[DFT-PBEsol] IrPr3SrP3 [R-3m]: cell volume per atom = 27.3 A^3/atom
[DFT-r2SCAN] TaScO4 [P21212]: cell volume per atom = 11.7 A^3/atom
[DFT-r2SCAN] RbCl3 [Pa-3]: cell volume per atom = 33.1 A^3/atom
[DFT-PBE] Fe3Ge [Pm-3n]: cell volume per atom = 12.3 A^3/atom [experiment: Fe3Ge (P63/mmc): volume 12.21 Å³/atom (diffraction)]
[DFT-r2SCAN] NiFe3As4 [Pm]: cell volume per atom = 14.0 A^3/atom
[DFT-r2SCAN] KIn4 [I4/mmm]: cell volume per atom = 30.0 A^3/atom
[DFT-PBE] PbRhHo [P-62m]: cell volume per atom = 22.0 A^3/atom
[r2SCAN+U] CrUO6 [C2]: cell volume per atom = 17.9 A^3/atom
[DFT-r2SCAN] LaSnSbP [P4/nmm]: cell volume per atom = 30.0 A^3/atom
[r2SCAN+U+rVV10] Mn2FeCl6 [Pnnm]: cell volume per atom = 21.6 A^3/atom
[r2SCAN+U] NiCuF5 [C2]: cell volume per atom = 10.9 A^3/atom
[DFT-PBE] Ir4BaP12 [Im-3]: cell volume per atom = 16.1 A^3/atom
[DFT-r2SCAN] RuSc3C4 [Immm]: cell volume per atom = 11.5 A^3/atom [experiment: volume 11.51 Å³/atom (293 K, diffraction)]
[r2SCAN+D4] SbBO3 [R3c]: cell volume per atom = 12.9 A^3/atom
[DFT-r2SCAN] K9Te [P4/nmm]: cell volume per atom = 68.6 A^3/atom
[r2SCAN+rVV10] YFeO3 [P63/mmc]: cell volume per atom = 12.4 A^3/atom [experiment: YFeO3 (Pnma): volume 11.19 Å³/atom (diffraction)]
[DFT-r2SCAN] Be2CuPt [Fm-3m]: cell volume per atom = 10.6 A^3/atom
[DFT-r2SCAN] K2CsAs7 [Cc]: cell volume per atom = 34.3 A^3/atom
[r2SCAN+U+rVV10] V2CrF6 [P21/c]: cell volume per atom = 12.4 A^3/atom
[DFT-r2SCAN] GaMg3Yb4 [Im-3m]: cell volume per atom = 26.6 A^3/atom
[DFT-PBE] Y2CaBaO5 [Cmcm]: cell volume per atom = 15.7 A^3/atom
[DFT-r2SCAN] W2Be2C3 [P-6m2]: cell volume per atom = 8.7 A^3/atom
[DFT-r2SCAN] VSrO3Cl [Pnma]: cell volume per atom = 15.4 A^3/atom
[DFT-PBE] TaRb3Se4 [R3c]: cell volume per atom = 37.6 A^3/atom